First-principles data

monoclinic CsAgC$_{4}$Cl$_{2}$ in P2$_{1}$/m, no. 11 by r2SCAN+rVV10 => bulk modulus 60 GPa
rhombohedral ordered InTe$_{0.5}$S$_{0.5}$ in R3m, no. 160 by r2SCAN+rVV10 => bulk modulus 27 GPa
PdPt4Ga3 in Pbam by PBE => bulk modulus 175 GPa
NiAs-type titanium monoantimonide in P6$_{3}$/mmc, no. 194 by r2SCAN => bulk modulus 97 GPa
monoclinic rubidium zinc bromide (Rb$_{2}$ZnBr$_{4}$) in P2$_{1}$/m, no. 11 by r2SCAN+rVV10 => bulk modulus 14 GPa
orthorhombic SrIrIn$_{4}$ in Pmma, no. 51 by r2SCAN => bulk modulus 66 GPa
ReO2Cl2 in C2/m by r2SCAN+rVV10 => bulk modulus 33 GPa
cubic ScCuGe in F-43m, no. 216, no spin by r2SCAN => bulk modulus 107 GPa
cubic SmRu$_{7}$ in Fm-3m, no. 225 by PBE => bulk modulus 230 GPa
orthorhombic HfVMo in Imma, no. 74 by PBE => bulk modulus 175 GPa
monoclinic CoMnO$_{3}$(OH) in Pm, no. 6 by r2SCAN => bulk modulus 206 GPa
orthorhombic caustic soda (NaOH) in Cmcm, no. 63 by r2SCAN+rVV10 => bulk modulus 46 GPa
tetragonal Ru$_{2}$Be$_{2}$Si in I4/mmm, no. 139 by r2SCAN => bulk modulus 214 GPa
hexagonal TaMoN$_{2}$ in P-6m2, no. 187 by r2SCAN => bulk modulus 359 GPa
monoclinic MoOsIr in P2$_{1}$/m, no. 11 by r2SCAN => bulk modulus 361 GPa
Li3Mg2Hf2B2 in P-6m2 by r2SCAN => bulk modulus 47 GPa
hexagonal YOs$_{3}$B$_{2}$ in P6/mmm, no. 191 by PBE => bulk modulus 258 GPa
LiTaF6 in R-3 by r2SCAN+rVV10 => bulk modulus 22 GPa
MoMnB₂ in I4₁md, without spin polarization by r2SCAN => bulk modulus 317 GPa
tetragonal BaCrSi$_{2}$O$_{6}$ in I4/mmm, no. 139 by r2SCAN+rVV10 => bulk modulus 87 GPa
orthorhombic TlScHfS$_{4}$ in Cmc2$_{1}$, no. 36 by r2SCAN+rVV10 => bulk modulus 66 GPa
orthorhombic chromium tetraboride (CrB$_{4}$) in Pnnm, no. 58 by PBE => bulk modulus 270 GPa; vs experiment: bulk modulus = 230 GPa (powder, high-pressure X-ray diffraction)
orthorhombic Na$_{3}$AlP$_{2}$ in Ibam, no. 72 by r2SCAN => bulk modulus 30 GPa
Li15Sn2Si in P6/mmm by r2SCAN => bulk modulus 27 GPa